Computed values

cadmium diphosphide (space group Pna2_1, No. 33) | HSE06 | lattice parameter a 9.936 Å | b 5.441 Å | c 5.209 Å; vs experimental value: a = 9.9, b = 5.408, c = 5.171 Å (diffraction, on the paper's own axes)
PtSbSe (space group P2_13, No. 198), Bi_{Sb}, on 1 of 16 sublattice sites | r2SCAN | lattice parameter a 6.398 Å | average bond length at the dopant site (4 nearest neighbors) 2.755 Å | ΔV/V (per-atom volumes) 0.327 %
W3ReSSe7 (space group P1, No. 1) | r2SCAN+D3(BJ) | lattice parameter a 3.261 Å | b 5.688 Å | c 13.45 Å
CsGaH4 (space group Pnma) | r2SCAN | lattice parameter a 10.02 Å | b 5.871 Å | c 7.885 Å